- MnNi3P (#129): r2SCAN+rVV10 net magnetic moment μ 0.00 μB/atom
- Zr2FeP2 (#186): r2SCAN+rVV10 ρ_calc 6.23 g/cm3, atomisation energy per atom 5.98 eV atom⁻¹, electronic density of states at the Fermi level N(EF) 0.225 per eV per atom
- hexagonal cesium cadmium tribromide: PBE V/N 37.4 Å^3/atom [observed: CsCdBr3 (P63mc): volume 34.87 Å³/atom (293 K, diffraction)]
- Tl3BSe3 (#11): HSE06 computed energy gap 1.23 eV
- LuPtAl (#189): PBE net magnetic moment μ 0.00 μB/atom
- LiFeCl4 (P21/c): r2SCAN+U+rVV10 largest site-resolved magnetic moment 4.01 Bohr magnetons, Js 0.00 T, energetic preference for ferromagnetism over the lowest-lying alternative ordering -70 meV per magnetic atom
- Ni(OH)3 (R3c): r2SCAN+U+rVV10 V/N 6.9 Å^3/atom
- Sr2CuO3 (Immm), double counting: following, kelvin: 600: PBEsol+DMFT at 600 K, paramagnetic largest long-lived local moment along one axis in paramagnetic DMFT 0.8 Bohr magnetons, largest DMFT instantaneous local moment m_inst along the spin quantisation axis 0.92 Bohr magnetons